Calculations on Ag6Ge2O7 (No. 4) with HSE06 yield a cell length a of 5.494 angstrom, a unit-cell parameter b of 9.982 angstrom, a cell length c of 16.50 angstrom, a mass per unit volume of 6.640 g cm⁻³, an avg. NN distance rNN of 1.935 angstrom and an angle β between the conventional lattice vectors a and c of 90.29 degrees. Measurements on it find a = 5.371, b = 9.983, c = 16.225 Å (crystal structure determination, on the paper's own axes).
With LAK, we obtain for Ti4IrAu (P4/mmm) (remark: doubtful: it includes the strain energy of another functional's geometry) an enthalpy of formation of -0.6 eV/atom.
Calculations on zinc-blende CdSe (F-43m) (+0.8% biaxial strain in the (110) plane) with SCAN yield a volume of 29 Å^3/atom. In experiments on unstrained CdSe (P63mc), the volume is 28.05 Å³/atom (diffraction).
Calculations on In2GeTe4 (No. 119) with r2SCAN+rVV10 yield a N(E) within ~0.2 eV of EF of 0.532 states/eV per atom.
With SevenNet-0 (machine-learned potential), we obtain for Rh3Ag2Cu2 (No. 107) a VRH shear modulus G of 41.38 GPa, an isotropic Young's modulus in the Voigt–Reuss–Hill (VRH) scheme of 113.1 GPa, an elastic stiffness c11 of 219.5 GPa, an elastic stiffness c12 of 103.4 GPa, an elastic stiffness c13 of 121.2 GPa and an elastic stiffness c33 of 155.7 GPa.
Calculations on Ru2PtAl3 (No. 123) with HSE12 yield a N(E) within ~0.2 eV of EF of 0.174 states/eV per atom.
Calculations on CuFe2CoNi (P4mm) with HISS yield a total magnetic moment per atom of 1.7 μB per atom.
Calculations on Mg2SnSiN4 (I-42m) (-0.5% uniaxial strain along [001]) with r²SCAN yield a strong-absorption edge at α = 10 × 10⁴ cm⁻¹ of 3.861 eV, a 589 nm reflectivity of 16.27 %, a 589 nm refractive index of 2.353, an optical extinction coefficient at a wavelength of 589 nm of 0.000, a 193 nm refractive index of 2.312 and an optical extinction coefficient at a wavelength of 193 nm of 1.044.
With r²SCAN, we obtain for Ti2Ag (I4/mmm) (-0.75% uniaxial strain along [100]) a volume of 17 Å^3/atom.
With HSE06, we obtain for Cs4RbCuSb2 (No. 166) (+2% uniaxial strain along [1-100]) (remark: doubtful) a harmonic mean of the directional hole effective masses of 0.897 m0.
Calculations on MnNi10 (C2/m) (+1.2% uniaxial strain along [010]) with SevenNet-0 (machine-learned potential) yield a volume of 11 Å^3/atom.
With r2SCAN+D3(BJ), we obtain for PtTeSe (No. 164) a mass per unit volume of 9.804 g cm⁻³, an avg. NN distance rNN of 2.607 angstrom, a cell length a of 3.899 angstrom, a cell length c of 20.67 angstrom and a ⟨d⟩ from the Pt site to its 6 NNs of 2.611 angstrom.
With HSE06, we obtain for GeSi2 (P-3m1) a computed smallest direct gap of 1.197 eV.
Calculations on TiNbInC (No. 164) (on the lattice of HfNbInC) with MACE-MPA-0 (machine-learned potential) yield a VRH shear modulus G of 66.09 GPa, an isotropic Young's modulus in the Voigt–Reuss–Hill (VRH) scheme of 162.0 GPa, an elastic stiffness c11 of 202.7 GPa, an elastic stiffness c12 of 61.68 GPa, an elastic stiffness c13 of 41.31 GPa and an elastic stiffness c33 of 192.9 GPa.
With RPA@r2SCAN, we obtain for Nb5Cr (No. 65) an enthalpy of formation of 0.1 eV/atom.
Calculations on In4N2PSb (R3m) with r2SCAN+rVV10 yield a mass per unit volume of 6.132 g cm⁻³, an avg. NN distance rNN of 2.335 angstrom, a cell length a of 3.567 angstrom, a cell length c of 47.19 angstrom and a mean first-shell distance ⟨R⟩ for the In site of 2.264 angstrom.
Calculations on KMg4Sb3 (R-3m) with WC (remark: doubtful) yield an electron effective mass of 0.15 m0.
Calculations on ZrTe (P63mc) with RPA@r2SCAN yield a total-energy difference E − E_P-6m2 of 612.0 meV per atom.
With MACE-MPA-0 (machine-learned potential), we obtain for RbPtO6I (P312) a bulk modulus of 45 GPa.
With GW (G0W0 from HSE06), we obtain for C8H6F3NO (No. 2) (at 1.5 GPa) a computed VBM–CBM gap of 6.1 eV.
Calculations on RhLiZnGa (No. 6) (+2.25% uniaxial strain along [001], other dimensions held) with PBEsol yield a N(E) within ~0.2 eV of EF of 0.288 states/eV per atom, an energy difference ΔE with respect to the unstrained lattice of 3.199 meV per atom and an axial stress under uniaxial loading (tensile positive) of 3.559 GPa.
With LDA, we obtain for 1T-Lu2CCl2 (P-3m1) a computed VBM–CBM gap of 0.6 eV.
Calculations on BaCoO2 (Cmme) (+1.5% biaxial strain in the (010) plane, other dimensions held) with rigid-ion Morse (force field) yield an energy difference ΔE with respect to the unstrained lattice of 4.453 meV per atom and a direction-averaged in-plane stress σip (positive for tension) of 3.015 GPa.
Calculations on In2Ga2PSb3 (P-4m2) (on the lattice of In2Al2PSb3) with r²SCAN yield a bulk modulus of 51 GPa.
Calculations on Y3TiSn2N2 (No. 156) with PET-OMat-S (machine-learned potential) yield an elastic stiffness c44 of 62.85 GPa, a Poisson's ratio (Voigt–Reuss–Hill average) of 0.245, a polycrystalline longitudinal sound velocity of 5.282 km s⁻¹, a transverse sound velocity vt of the polycrystalline aggregate of 3.069 km s⁻¹ and a Debye temperature from elastic constants of 378.9 K.
Calculations on CdHg3Zn4Se8 (No. 156) with PBEsol yield an elastic stiffness c44 of 17.07 GPa, a Poisson's ratio (Voigt–Reuss–Hill average) of 0.347, a polycrystalline longitudinal sound velocity of 3.531 km s⁻¹, a transverse sound velocity vt of the polycrystalline aggregate of 1.710 km s⁻¹ and a Debye temperature from elastic constants of 194.6 K.
With HSE06+D3, we obtain for C20F14N4 (No. 2) (at 3 GPa) a mass per unit volume of 2.276 g cm⁻³, an avg. NN distance rNN of 1.333 angstrom and a mean first-shell distance ⟨R⟩ for the F site of 1.324 angstrom.
Calculations on Zr2Ta3Cr (No. 166) (+2.4% uniaxial strain along [1-100], other dimensions held) with PBEsol yield a 589 nm reflectivity of 62.17 %, a 589 nm refractive index of 3.987, an optical extinction coefficient at a wavelength of 589 nm of 4.158, a 193 nm refractive index of 1.300 and an optical extinction coefficient at a wavelength of 193 nm of 2.671.
With HSE06+D3, we obtain for carbon dioxide-I (at 2 GPa) (remark: doubtful: two programs disagree under rVV10) a ΔV/V of -14.40 %.
With HSE06, we obtain for Ba3V2O8 (R-3m) (+1% uniaxial strain along [1-100], other dimensions held) a computed VBM–CBM gap of 5.3 eV. In experiments on unstrained Ba3V2O8 (R-3m), the band gap is 3.8 eV (powder, diffuse reflectance).
Calculations on Fe2Co2Cu5Au3 (No. 8) with HSE12s yield a computed VBM–CBM gap of 0.0 eV.
With r²SCAN, we obtain for MgZrSe2 (No. 194) an electron effective mass of 0.59 m0.